DFT results

PBEsol gives GeSi5 (Imm2, No. 44) (remark: doubtful) an average high-frequency dielectric constant of 13.88, a lattice thermal conductivity at 300 K, averaged over x, y and z of 52.92 W/m·K, a κl,avg (300 K, no isotope scattering) of 57.61 W/m·K and a polarization-averaged long-wavelength refractive index of 3.726. MS0 predicts that LaYO4 (P1, No. 1) has a conduction-band effective mass of 0.68 m0. BLYP predicts that chalcopyrite MgSiP2 (I-42d) (-1% uniaxial strain along [110]) has a cell volume per atom of 21.9 A^3/atom. Experimentally, unstrained MgSiP2 (I-42d) has a volume of 20.65 Å³/atom (diffraction). PBEsol gives ZrGeO4 (Cmmm, No. 65) a conduction-band effective mass of 0.37 m0. r2SCAN gives GaAlNAs (R3m, No. 160) a ρ × λ parallel to the c axis of 111.4 10⁻¹⁶ Ω m². r²SCAN+D3(BJ)-ATM gives TaPdIn (Cmcm, No. 63) a formation energy of -0.21 eV/atom. PBEsol gives LiCuInAlTe4 (I-4, No. 82) a cell volume per atom of 29.3 A^3/atom. r²SCAN+D4 gives Ba2SeH2 (P-3m1) (at 8 GPa) a min. optical phonon freq. at Γ (imag. as negative) of 84.06 cm⁻¹, an average high-frequency dielectric constant of 4.585, a polarization-averaged long-wavelength refractive index of 2.141 and a birefringence (ne − no) of -0.008. HISS+SOC gives Cs2KRhCl6 (Fm-3m, No. 225) a theoretical lowest direct bandgap of 4.269 eV. PBEsol predicts that Cd4SSe2Te (Cmmm, No. 65) has a cell volume per atom of 22.8 A^3/atom. HSE06 predicts that HfZr3P2 (I4mm, No. 107) (constrained to the HfTi3P2 lattice) has a theoretical energy band gap of 0.00 eV. r2SCAN predicts that TiVPd8 (P4/m, No. 83) (remark: doubtful: two programs disagree under PBEsol) has a largest local magnetic moment (spin contribution) of 2.014 Bohr magnetons. LDA gives Li7TaO6 (R3, No. 146) a theoretical energy band gap of 4.42 eV. r²SCAN+D3(BJ) gives 1T-TiTe2 (P-3m1) a cell volume per atom of 27.0 A^3/atom. In the lab, it shows a volume of 26.76 Å³/atom (diffraction). LDA predicts that Cu3NbSe2Te2 (Cmm2) (remark: doubtful: it includes the strain energy of another functional's geometry) has a formation energy of -0.32 eV/atom. PBEsol predicts that MgZr3Ir2NiAl2 (Amm2, No. 38) has a cell volume per atom of 16.9 A^3/atom.